Computed values

Ba3GeO5 (R3m) / r²SCAN / E_f: -2.69 eV/atom
CuMgCoO4 (Imma, orthorhombic) / r2SCAN+U / E_f: -1.57 eV/atom
cesium magnesium iodide (CsMgI3) (P63/mmc, hexagonal) / r2SCAN+rVV10 / E_f: -1.48 eV/atom
beta-Li2TiO3 (C2/c) / r²SCAN / E_f: -2.87 eV/atom [expt.: formation enthalpy -1670.7 kJ/mol, or -2.8859 eV/atom (298.15 K)]
Ca4LuO(BO3)3 (Cm) / r²SCAN / E_f: -3.23 eV/atom
ZnAl2Se2S2 (C2) / r²SCAN / E_f: -1.09 eV/atom
Mg2CdZnO4 (I-42m, tetragonal) / r²SCAN / E_f: -2.11 eV/atom
magnesium telluride (MgTe) (R3m, rhombohedral) / r2SCAN+rVV10 / E_f: -1.03 eV/atom [expt.: MgTe (phase not stated): formation enthalpy -50 kcal/mol, or -1.08 eV/atom (298 K)]
Sn6SiO8 (F-43m) / r²SCAN / E_f: -1.67 eV/atom
Cr3IrN (Pm-3m, cubic) / r²SCAN / E_f: -0.35 eV/atom
Mg2Ni3P (R-3m) / r²SCAN / E_f: -0.48 eV/atom
V3MoS8 (Cm, monoclinic) / r2SCAN+rVV10 / E_f: -1.02 eV/atom
Bi2WO6 (C2/m) / r²SCAN / E_f: -1.82 eV/atom [expt.: Bi2WO6 (Pca21): formation enthalpy -1441 kJ/mol (oxide-melt solution calorimetry)]
Ba2CdAs2 (Cmc21, orthorhombic) / r2SCAN+rVV10 / E_f: -1.16 eV/atom
NbVO4 (Cmm2, orthorhombic) / r2SCAN+U / E_f: -2.80 eV/atom
Ba2BN2F (Pnma) / r²SCAN / E_f: -1.97 eV/atom